Measurements on CdF2 (Fm-3m) find a formation enthalpy of -700 kJ/mol (298 K, thermochemical tables). revPBE+D3(BJ) gives fluorite cadmium fluoride (Fm-3m) (remark: doubtful: it includes the strain energy of another functional's geometry) an energy of formation of -2.11 eV/atom. PBE predicts that HfZr3Al4N8 (P-3m1) has an energy of formation of -1.15 eV/atom. r²SCAN+rVV10 predicts that PbCd2Sn2S5 (I4/mmm) has an energy of formation of -0.64 eV/atom. PBEsol predicts that zinc metastannate (ZnSnO3) (C2/m) has an energy of formation of -1.64 eV/atom. r2SCAN predicts that Ru3IrO8 (P2/m) (remark: doubtful: it includes the strain energy of another functional's geometry) has an energy of formation of -1.12 eV/atom. PBE predicts that Sr2Pb2BiAs2Cl3 (Cm) has an energy of formation of -1.07 eV/atom. In experiments on MoTe2 (P21/m), the formation enthalpy is -84 kJ/mol (powder, 298.15 K, quoted from O'Hare and Hope). rev-vdW-DF2 predicts that 3R-molybdenum ditelluride has an energy of formation of -0.25 eV/atom. PET-OMAD-S+D3(BJ) (machine-learned potential) predicts that Cd2Zn2S3Te (P3m1) has an energy of formation of -0.56 eV/atom. r2SCAN gives BiTaNbGe2Sb (Imm2) (remark: doubtful: it includes the strain energy of another functional's geometry) an energy of formation of -0.15 eV/atom. PBEsol predicts that Zn4SeS3 (P-43m) has an energy of formation of -0.78 eV/atom. LDA gives GeSi3C3Sn (Pmm2) an energy of formation of 0.27 eV/atom. LDA gives Na7Al3O8 (P-1) (remark: doubtful: it includes the strain energy of another functional's geometry) an energy of formation of -2.39 eV/atom. r2SCAN gives Y3Sc3FeSb2 (Amm2) an energy of formation of -0.61 eV/atom. PET-OMat-S+D3(BJ) (machine-learned potential) gives a sheet of Ga2TeSe (R3m) (1 layer) an energy of formation of -0.34 eV/atom. PBE predicts that Si6Ge2CSn3 (Cm) (remark: doubtful: it includes the strain energy of another functional's geometry) has an energy of formation of 0.32 eV/atom. SevenNet-0 (machine-learned potential) predicts that ScInAl2O6 (R3) has an energy of formation of -2.76 eV/atom. SevenNet-l3i5 (machine-learned potential) predicts that TaNbP2 (Cm) has an energy of formation of -0.97 eV/atom. PBE gives Sc3InGa2N6 (P2/m) (remark: doubtful: it includes the strain energy of another functional's geometry) an energy of formation of -0.83 eV/atom. PBE gives Sr2TiSnO6 (P4/mmm) an energy of formation of -2.66 eV/atom. PET-MAD-S 1.6+D3(BJ) (machine-learned potential) gives TiSn2S6 (C2/m) an energy of formation of -0.90 eV/atom. optB88-vdW predicts that Ti5AlI2 (I4/mmm) (remark: doubtful: it includes the strain energy of another functional's geometry) has an energy of formation of -0.46 eV/atom. PBE gives a 2D sheet of In6Te3Se2S (remark: doubtful: it includes the strain energy of another functional's geometry) an energy of formation of -0.42 eV/atom. PBEsol predicts that TiNbMo2 (Imm2) has an energy of formation of -0.13 eV/atom. LDA gives Hg2ZnSeTe2 (Imm2) an energy of formation of -0.17 eV/atom. SevenNet-0 (machine-learned potential) predicts that TaRuNiAl (P4mm) (remark: doubtful: it relaxed to a cell whose proportions differ from the given one's by over 8%) has an energy of formation of -0.57 eV/atom. PBE gives Sn3Si2Ge5 (R3m) (remark: doubtful: it includes the strain energy of another functional's geometry) an energy of formation of 0.10 eV/atom. SevenNet-l3i5+D3(BJ) (machine-learned potential) predicts that In2SeS (R3m) has an energy of formation of -0.54 eV/atom. r2SCAN gives BaCu2O2 (I4_1/amd) an energy of formation of -1.52 eV/atom. PET-OMAD-S+D3(BJ) (machine-learned potential) predicts that MoSeTe (R3m) has an energy of formation of -0.46 eV/atom. r2SCAN predicts that YNiAl (P-62m) has an energy of formation of -0.61 eV/atom. PBE gives Ti3Co3GeSi2 (P-62m) an energy of formation of -0.67 eV/atom. PBEsol gives Ti2Nb2C3N (I4/mmm) an energy of formation of -1.00 eV/atom.